SnMn<sub>3</sub>C [P-4m2]
functional: optB88-vdW
net spin moment: 0.00 μ_B/atom
measured: SnMn3C (cubic antiperovskite, Pm-3m): saturation moment per atom = 0.234 μB (powder, 5 K, SQUID magnetization)

MgCdPF [P-6m2]
functional: PW91
direction-averaged hole mass m<sub>h</sub> (harmonic mean): 0.686 m_e

LuIn3 [Pm-3m]
functional: DFT (LDA)
volume: 22.1 Å³ per atom
measured: volume = 23.59 Å³/atom (diffraction)

Mo3ReS5Se3 [Pm], -1.5% biaxial strain in the (001) plane
functional: PBE+D3(BJ)
remark: doubtful: the cell may not be fully relaxed
c lattice constant: 12.41 Å
average nearest-neighbor distance ⟨d<sub>NN</sub>⟩: 2.423 Å
minimum first-shell distance around Se: 2.505 Å
maximum distance from Se to its first-shell neighbors: 2.544 Å
lattice strain perpendicular to the (001) planes: 0.624 %

Zr<sub>3</sub>Cl<sub>4</sub>F<sub>2</sub>, sheet, uniaxial strain ε<sub>yy</sub> = +0.75%, y in-plane and ⊥ shortest lattice vector
functional: DFT-PBEsol
average nearest-neighbor distance ⟨d<sub>NN</sub>⟩: 2.390 Å
thickness between the outermost atoms: 3.556 Å
minimum first-shell distance around Cl: 2.574 Å
maximum distance from Cl to its first-shell neighbors: 2.587 Å
in-plane lateral strain: -0.141 %

Al<sub>4</sub>Cu<sub>2</sub>NiRu [Pmmm]
functional: PET-OMat-S (machine-learned potential)
remark: without LO-TO splitting
highest Γ-point phonon frequency: 399 cm^-1

MoWS<sub>2</sub>Se<sub>2</sub> [P3m1], +2% biaxial strain parallel to (0001), zero out-of-plane strain
functional: DFT (LDA)
remark: doubtful: the gap is so narrow that the bands may be crossed or inverted
calculated minimum direct band gap: 0.861 eV
measured: MoWS2Se2 (alloy, P63/mmc): optical gap = 1.74 eV (nanostructure, UV-Vis absorbance)

B2NP [R3m], +1.5% biaxial strain in the (0001) plane, other dimensions held
functional: MS2
calculated energy gap: 0.95 eV

Ti<sub>2</sub>LaKO<sub>6</sub> [P4/mmm], +2.4% shear deformation between [100] and [001]
functional: TPSS
remark: doubtful
direction-averaged hole mass m<sub>h</sub> (harmonic mean): 1.359 m_e

Al4As3Sb [Pmm2], -0.8% biaxial strain in the (100) plane
functional: DFT-PBE
volume: 24.8 Å³ per atom

HgCdS<sub>2</sub> [P3m1]
functional: PW91
single-crystal elastic constant C33: 92.45 GPa
single-crystal elastic constant C44: 14.22 GPa
ν<sub>H</sub>: 0.380
longitudinal acoustic velocity (polycrystalline average): 3.776 km/s
transverse elastic wave velocity in the polycrystal: 1.662 km/s
elastic Debye temperature θ<sub>D</sub>: 188.7 K

Cd5Mg3Te8 [Cm]
functional: DFT-PBE
avg. NN distance at the Mg site (4 neighbors): 2.821 Å

alpha-AlNaO<sub>2</sub> [R-3m]
functional: DFT-r2SCAN
calculated minimum direct band gap: 5.914 eV

In<sub>2</sub>AsSb [P3m1]
functional: DFT-PBEsol
min. optical phonon freq. at Γ (imag. as negative): 33.04 cm^-1

Al<sub>5</sub>InN<sub>6</sub> [P3m1], +1.8% shear deformation between [0001] and [11-20]
functional: DFT-PBEsol
average nearest-neighbor distance ⟨d<sub>NN</sub>⟩: 1.907 Å
minimum first-shell distance around N: 1.876 Å
maximum distance from N to its first-shell neighbors: 2.060 Å

AgMn<sub>3</sub>V<sub>4</sub>O<sub>12</sub> [C2/m]
functional: DFT-r2SCAN
net spin moment: 0.90 μ_B/atom